{"formula": "In2O", "sg": "Pn-3m", "xc": "DFT-LDA", "V/N [Å³ per atom]": 20.1}
{"formula": "magnesium cadmium oxide (Mg3CdO4)", "sg": "Pm-3m", "case": "under 3 GPa", "xc": "DFT-LDA", "V/N [Å³ per atom]": 10.2}
{"formula": "Si7C9", "sg": "Pmm2", "case": "at 1.5 GPa", "xc": "rVV10", "electronic DOS in a window of about ±0.4 eV centered on the Fermi energy [states/eV per atom]": 0.071}
{"formula": "gamma-cobalt(II) metavanadate", "sg": "P-1", "xc": "r²SCAN", "largest local magnetic moment (spin contribution) [μB]": 2.660, "lab value": "CoV2O6 (C2/m): ordered moment 4.77 μB (for Co, including a large orbital part, at 4 K, by neutron diffraction, on a powder)"}
{"formula": "ilmenite CdSnO3", "sg": "R-3", "case": "-0.5% biaxial strain in the (0001) plane", "xc": "MACE-MPA-0 (machine-learned potential)", "E_strained − E_unstrained [meV/atom]": 0.588, "mean in-plane stress (negative in compression) [GPa]": -1.398}
{"formula": "Si3C2Ge", "sg": "P3m1", "case": "under 4 GPa", "xc": "GFN1-xTB (tight binding)", "V/N [Å³ per atom]": 14.5}
{"formula": "zinc-blende InP", "sg": "F-43m", "case": "-2.25% uniaxial strain along [110], other dimensions held", "xc": "GFN1-xTB (tight binding)", "E_strained − E_unstrained [meV/atom]": 4.609, "tension-positive uniaxial stress [GPa]": -2.508}
{"formula": "GaB2N2P", "sg": "P3m1", "case": "at 5 GPa", "xc": "PET-OMat-S (machine-learned potential)", "remark": "without LO-TO splitting", "ω_max(Γ) [1/cm]": 1099}
{"formula": "barium chromium aluminum germanide (Ba7Cr2Al2Ge9)", "sg": "Fmm2", "xc": "GGA-PBE", "net magnetization [μB per atom]": 0.37}
{"formula": "rubidium scandium oxide (RbScO2)", "sg": "P6_3/mmc", "case": "(0001) plane strained biaxially by -3%", "xc": "r²SCAN", "conduction-band effective mass [m0]": 0.60}
{"formula": "Ba8Sb4OH2", "sg": "I4/mmm", "case": "+2.4% (001) biaxial strain, out-of-plane dimension fixed", "xc": "GGA-PBEsol", "conduction-band effective mass [m0]": 0.19}
{"formula": "platinum palladium tin silicide (PtPdSnSi)", "sg": "Pmc2_1", "xc": "PET-OMat-S (machine-learned potential)", "heat of formation [eV per atom]": -0.49}
{"formula": "magnesium zinc oxide (MgZnO2)", "sg": "R-3m", "xc": "r²SCAN+D4", "remark": "doubtful: it includes the strain energy of another functional's geometry", "heat of formation [eV per atom]": -2.34}
{"formula": "TiRh", "sg": "Pm-3m", "case": "on the lattice of FeRh", "xc": "r²SCAN", "theoretical VBM–CBM gap [eV]": 0.00, "lab value": "unstrained TiRh (phase not stated): band gap 0 eV (a metal, no gap)"}
{"formula": "boron monophosphide (BP)", "sg": "P6_3/mmc", "case": "-0.5% [1-100] uniaxial strain", "xc": "DFT-LDA", "E_strained − E_unstrained [meV/atom]": 0.513, "tension-positive uniaxial stress [GPa]": -1.980}
{"formula": "Al2PBi", "sg": "R-3m", "xc": "SevenNet-l3i5 (machine-learned potential)", "heat of formation [eV per atom]": -0.09}